Simulation summary

[PBE+D3] Al4PSb3 (Pmm2), +1% biaxial strain in the (001) plane: V/N = 27.4 A^3/atom
[PBEsol] Zr5CN4 (R-3m), at 2 GPa: V/N = 11.9 A^3/atom
[MACE-MPA-0+D3(BJ) (machine-learned potential)] trigonal InGa₂Sb₃ (P3m1, #156): V/N = 30.6 A^3/atom
[MACE-MPA-0 (machine-learned potential)] tetragonal BaO₂ (I4/mmm, #139): V/N = 17.4 A^3/atom [expt.: volume = 16.33 Å³/atom (diffraction)]
[LDA] Mg3ZnSe4 (Pm-3m): V/N = 19.1 A^3/atom
[rev-vdW-DF2] Mn4SeTe3 (P4mm), -1% biaxial strain in the (001) plane: V/N = 24.6 A^3/atom
[PBE] tetragonal CuMnP (P4/nmm, #129): V/N = 12.5 A^3/atom
[PET-OMat-S (machine-learned potential)] orthorhombic TaNb₃As₂Bi₂ (Pmm2, #25): V/N = 20.6 A^3/atom
[PBEsol] Cu2InGaO4 (P-3m1): V/N = 12.3 A^3/atom
[MACE-MPA-0 (machine-learned potential)] rhombohedral Cr₃MnSi₄ (R3, #146), +1.6% (0001) biaxial strain: V/N = 12.7 A^3/atom
[PBE] trigonal Ta₅MoN₆ (P3̄1m, #162): V/N = 10.8 A^3/atom
[GFN1-xTB (tight binding)] CuPt-ordered In₀.₅Ga₀.₅P (R3m, #160): V/N = 24.1 A^3/atom
[PBEsol] cubic Li₂TaNbO₆ (Fm3̄m, #225), under an applied pressure of 10 GPa: V/N = 11.6 A^3/atom
[PET-OMat-S (machine-learned potential)] trigonal MnVBiSb (P3m1, #156), under an applied pressure of 2 GPa: V/N = 21.2 A^3/atom
[PBEsol] hexagonal LaFe₅ (P6/mmm, #191): V/N = 14.3 A^3/atom
[PBE] orthorhombic CaMgHfGe₂ (Cmmm, #65), +1% (001) biaxial strain: V/N = 21.3 A^3/atom
[SevenNet-l3i5 (machine-learned potential)] NbTi3O8 (P2/m): V/N = 11.1 A^3/atom
[SevenNet-l3i5 (machine-learned potential)] monoclinic GdGaO₃ (C2/m, #12): V/N = 13.3 A^3/atom
[r²SCAN] rhombohedral Cs₄BiNbBr₁₂ (R3̄m, #166): V/N = 37.9 A^3/atom
[PBE] WSiO4 (F-43m): V/N = 22.6 A^3/atom
[PBEsol] SrTiO3 (Amm2): V/N = 11.8 A^3/atom [expt.: SrTiO3 (Pm-3m): volume = 11.85 Å³/atom (diffraction)]
[RPBE+SOC] trigonal ordered Si₂.₅Ge₀.₅C₂ (P3m1, #156), under an applied pressure of 16 GPa: V/N = 11.3 A^3/atom
[MACE-MPA-0 (machine-learned potential)] tetragonal BaPdO₂ (P4/mmm, #123): V/N = 16.7 A^3/atom
[PBE+D3(BJ)] orthorhombic VAsCl (Amm2, #38), -0.8% axial strain in the [001] direction: V/N = 17.6 A^3/atom